GGA-PBE run on CoZnSe2 (space group Cm) finished: atomic volume = 23 A^3/atom
rev-vdW-DF2 run on orthorhombic AlB3N4 (space group Pmm2) finished: atomic volume = 10 A^3/atom
r²SCAN+D3(BJ) run on trigonal Ga4Se3S (space group P3m1) finished: atomic volume = 24 A^3/atom
GGA-PBE run on monoclinic TaNbP2 (space group Cm), at 3 GPa finished: atomic volume = 16 A^3/atom
PBE+D3(BJ) run on rock-salt BaSe, (001) biaxial strain, ε = +1.5% finished: atomic volume = 37 A^3/atom; vs measured: unstrained BaSe (Fm-3m): volume 35.94 Å³/atom (diffraction)
PET-OMAD-S (machine-learned potential) run on tetragonal HfZr2TaO8 (space group P-4m2), (100) biaxial strain, ε = -1% finished: atomic volume = 11 A^3/atom
GGA-PBE run on Ta3SbO10 (space group Pm), +2.25% uniaxial strain along [010] finished: atomic volume = 14 A^3/atom
PBE+U run on monoclinic Ba5V2SbO10 (space group Cm) finished: atomic volume = 17 A^3/atom
GGA-PBEsol run on WCoCuAl (space group P4mm), +1% uniaxial strain along [100] finished: atomic volume = 13 A^3/atom
PBE+U run on monoclinic NiMn6SnO12 (space group Cm) finished: atomic volume = 11 A^3/atom
optB88-vdW run on trigonal Sc2TeSe (space group P3m1) finished: atomic volume = 25 A^3/atom
r²SCAN run on NaTlO (space group Pnma), at 8 GPa finished: atomic volume = 15 A^3/atom
GGA-PBEsol run on tetragonal Sr2HfRuO6 (space group I4/m) finished: atomic volume = 13 A^3/atom
GFN1-xTB (tight binding) run on orthorhombic GaAlAs2 (space group Ima2) finished: atomic volume = 23 A^3/atom
EAM (force field) run on orthorhombic TiW (space group Cmme) finished: atomic volume = 17 A^3/atom
GGA-PBEsol run on trigonal GeHfO4 (space group P-3m1), P3m1 chemical order, 25% hetero-pairs finished: atomic volume = 25 A^3/atom; vs measured: GeHfO4 (I41/a): volume 10.34 Å³/atom (diffraction)
GGA-PBEsol run on alpha-Ti, (0001) biaxial strain, ε = +2.4% finished: atomic volume = 17 A^3/atom; vs measured: unstrained Ti (P63/mmc): volume 17.66 Å³/atom (diffraction)
LDA run on antifluorite K2Te finished: atomic volume = 41 A^3/atom; vs measured: volume 46.50 Å³/atom (diffraction)
SevenNet-l3i5 (machine-learned potential) run on tetragonal La4FeRu3Si4 (space group I-42m) finished: atomic volume = 21 A^3/atom
MACE-MPA-0 (machine-learned potential) run on orthorhombic CsAuSe (space group Cmcm) finished: atomic volume = 39 A^3/atom; vs measured: volume 35.34 Å³/atom (diffraction)
GGA-PBE run on orthorhombic GeSiO4 (space group Pmmm) finished: atomic volume = 9 A^3/atom
PBE+D3(BJ) run on trigonal Ti2ZrS5Se (space group P3m1) finished: atomic volume = 20 A^3/atom
GGA-PBE run on half-Heusler ZrCoBi, (110) biaxial strain, ε = +1.5% finished: atomic volume = 20 A^3/atom
PET-MAD-S 1.6 (machine-learned potential) run on SrMgOS (space group R3m), at 12 GPa finished: atomic volume = 16 A^3/atom
rev-vdW-DF2 run on orthorhombic Al3B5N8 (space group Amm2), at 4 GPa finished: atomic volume = 10 A^3/atom
GGA-PBEsol run on La2ScInO6 (space group P21/c), +1.2% biaxial strain in the (001) plane finished: atomic volume = 14 A^3/atom
PBE+D4 run on orthorhombic In4P2AsSb (space group Pmm2), [010] axis strained uniaxially by +0.75% finished: atomic volume = 29 A^3/atom
MACE-MPA-0+D3(BJ) (machine-learned potential) run on orthorhombic Ba2SrTi3O9 (space group Cmmm), [010] axis strained uniaxially by -3.6% finished: atomic volume = 12 A^3/atom
PET-MAD-S 1.6 (machine-learned potential) run on trigonal MgZnO2 (space group P3m1), (11-20) biaxial strain, ε = -0.75% finished: atomic volume = 12 A^3/atom
GGA-PBE run on tetragonal La2NiGaSb4 (space group P-4m2) finished: atomic volume = 26 A^3/atom
GGA-PBEsol run on monoclinic In3Ga2AlP6 (space group Cm) finished: atomic volume = 23 A^3/atom
LDA run on tetragonal MgSnO2 (space group P4mm) finished: atomic volume = 17 A^3/atom